DFT results

Task: estimate the MS-PBEl result for BeCdZn2S4 (space group R3m, rhombohedral).
Answer: theoretical Eg^dir 2.162 eV

Q: What does LDA (VWN) give for CaMgYZn (space group P4mm)?
A: The mean Fermi speed is 2.890 10⁵ m/s.

Task: estimate the r²SCAN result for ordered MnCo2In1.5Ga1.5 (space group I4/mmm, tetragonal).
Answer: electronic density of states near the Fermi level (within about 0.4 eV) 0.642 states/eV per atom, spin polarization ratio near the Fermi energy -38.60 % and largest local magnetic moment (spin contribution) 3.726 μ_B

Q: What does r²SCAN give for Sc3Al2AgSe8 (space group R3m, rhombohedral)?
A: The hole conductivity effective mass (directional harmonic mean) is 0.465 m0, the maximum zone-centre phonon frequency ω_max of the modelled cell is 335.7 cm^-1 and the mixing enthalpy with respect to F-43m Sc5AgSe8 and F-43m Al5AgSe8 is -3.156 meV/atom.

Q: What does MACE-MPA-0 (machine-learned potential) give for CaAl2SnO6 (space group R3, rhombohedral)?
A: The stiffness matrix element C44 is 72.11 GPa, the ν (Hill average) is 0.274, the polycrystalline longitudinal elastic wave velocity vl is 7.512 km/s, the transverse elastic wave velocity in the polycrystal is 4.195 km/s and the Debye characteristic temperature from elastic data is 630.2 K.

Task: estimate the r²SCAN result for Bi2WO6 (space group Aea2).
Answer: lowest zone-centre optic mode frequency (negative when imaginary) -34.96 cm^-1, average ε∞ 5.658 and long-wavelength index of refraction (isotropic average) 2.379

Task: estimate the r²SCAN result for Al7As4Sb3 (space group R3m, rhombohedral).
Answer: lowest zone-centre optic mode frequency (negative when imaginary) 35.29 cm^-1

Q: What does HISS give for wurtzite ZnO (uniaxial strain ε = -0.5% along [1-100])?
A: The lowest zone-centre optic mode frequency (negative when imaginary) is 102.9 cm^-1.

Task: estimate the GGA-PBEsol result for In2Al4N3P3 (space group Cm, monoclinic).
Answer: V/N 16 A^3/atom

Q: What does PBEsol+DMFT give for Mn3Pt (space group P63/mmc)?
A: The maximum long-time d-shell magnetic moment in the paramagnetic phase is 0.264 μ_B, the maximum instantaneous local moment of a d shell is 2.083 μ_B and the quasiparticle mass enhancement factor m*/mb is 1.462.

Task: estimate the HSE result for Ga6AlAsSb6 (space group Imm2, orthorhombic) (uniaxial strain ε = -0.5% along [100]).
Answer: maximum first-shell bond length around aluminum 2.670 Å and average Poisson strain 0.111 %

Q: What does r²SCAN give for Ba2Ra4As3I3 (space group P-1, triclinic)?
A: The V/N is 45 A^3/atom.

Task: estimate the r²SCAN result for Ta2AlC MAX phase (ε_biax = +1.2% in the (10-10) plane).
Answer: V/N 14 A^3/atom

Task: estimate the vdW-DF3-opt1 result for Rb2CsKAg4Te4 (space group C2/m) (remark: doubtful: it includes the strain energy of another functional's geometry).
Answer: mixing enthalpy with respect to P-3m1 RbKAg2Te2 and P-3m1 RbCsAg2Te2 8.180 meV/atom

Q: What does GGA-PBEsol give for L12 VRh3 (uniaxial strain ε = +2.4% along [001]) (remark: without LO-TO splitting)?
A: The maximum zone-center phonon frequency (no LO-TO splitting) is 233 cm^-1.

Task: estimate the r²SCAN result for TaAu (space group Cmme, orthorhombic) (P = 20 GPa).
Answer: lowest zone-centre optic mode frequency (negative when imaginary) 56.60 cm^-1

Q: What does r²SCAN give for In2CuO4 (space group P4/ncc, tetragonal) (remark: not the ground state)?
A: The formation energy per atom is -1.5 eV atom⁻¹.

Task: estimate the MACE-MPA-0 (machine-learned potential) result for Mg3Cu2In (space group P4/mmm, tetragonal) (in the unit cell of Mg3Au2In).
Answer: lowest zone-centre optic mode frequency (negative when imaginary) 55.13 cm^-1

Task: estimate the GGA-PBEsol result for Pb5CdS6 (space group C2/m).
Answer: theoretical electronic band gap 0.7 eV

Q: What does optB88-vdW give for Rb2SeBr4I2 (space group C2/m, monoclinic)?
A: The lowest zone-centre optic mode frequency (negative when imaginary) is 21.76 cm^-1.

Task: estimate the HSE result for Ni2CuGa4 (space group I4/mmm, tetragonal).
Answer: formation energy per atom -0.3 eV atom⁻¹

Q: What does r²SCAN give for ordered In0.25Ga0.5Al0.25As (space group Amm2, orthorhombic) ([100] axis strained by -3%, remaining dimensions unchanged) (remark: without LO-TO splitting)?
A: The maximum zone-center phonon frequency (no LO-TO splitting) is 367 cm^-1.

Q: What does HSE give for ordered Ta0.5Nb0.5Pt (space group C2/m, monoclinic)?
A: The electronic density of states near the Fermi level (within about 0.4 eV) is 0.608 states/eV per atom, the G_VRH is 110.9 GPa, the Young's modulus (Voigt–Reuss–Hill average) is 291.3 GPa, the maximum zone-centre phonon frequency ω_max of the modelled cell is 231.8 cm^-1, the mixing enthalpy with respect to Pmma NbPt and Pmma TaPt is -7.777 meV/atom and the ν (Hill average) is 0.313.

Q: What does BEEF-vdW give for SrPdAu4 (space group Amm2, orthorhombic)?
A: The V/N is 22 A^3/atom.

Task: estimate the GGA-PBEsol result for cubic perovskite CsHgCl3.
Answer: lowest zone-centre optic mode frequency (negative when imaginary) 36.37 cm^-1

Q: What does r²SCAN give for CsLaTe2 (space group R3m, rhombohedral)?
A: The formation energy per atom is -1.8 eV atom⁻¹.

Task: estimate the r²SCAN result for FrAgCu2Se2 (space group C2/m).
Answer: average distance between Se and its 3 nearest neighbours 2.364 Å

Q: What does HSE give for ordered CaCd1.5Zn0.5O3 (space group C2, monoclinic)?
A: The conduction-band effective mass is 0.38 m0.

Q: What does HSE12 give for Pb2CuS3 (space group Immm, orthorhombic)?
A: The Debye characteristic temperature from elastic data is 224.2 K.

Q: What does MS0 give for orthorhombic MgSiN2 (ε_biax = +1.6% in the (001) plane)?
A: The theoretical Eg^dir is 5.049 eV.
Measurements on MgSiN2 (Pna21) find a smallest direct gap of 6.35 eV (film, optical transmittance).

Q: What does PET-OMAD-S (machine-learned potential) give for LaAuGa2 (space group R-3m, rhombohedral)?
A: The G_VRH is 28.08 GPa, the Young's modulus (Voigt–Reuss–Hill average) is 75.08 GPa, the stiffness matrix element C11 is 144.4 GPa, the stiffness matrix element C12 is 61.52 GPa, the stiffness matrix element C13 is 61.55 GPa and the stiffness matrix element C33 is 75.68 GPa.

Task: estimate the GGA-PBEsol result for GaNbO4 (space group P2_12_12, orthorhombic).
Answer: lowest zone-centre optic mode frequency (negative when imaginary) 93.35 cm^-1, average ε∞ 6.147, isotropic average of the lattice thermal conductivity tensor at 300 K 2.243 W m⁻¹ K⁻¹, direction-averaged lattice contribution to the thermal conductivity at 300 K with every element isotopically pure 2.244 W m⁻¹ K⁻¹ and long-wavelength index of refraction (isotropic average) 2.479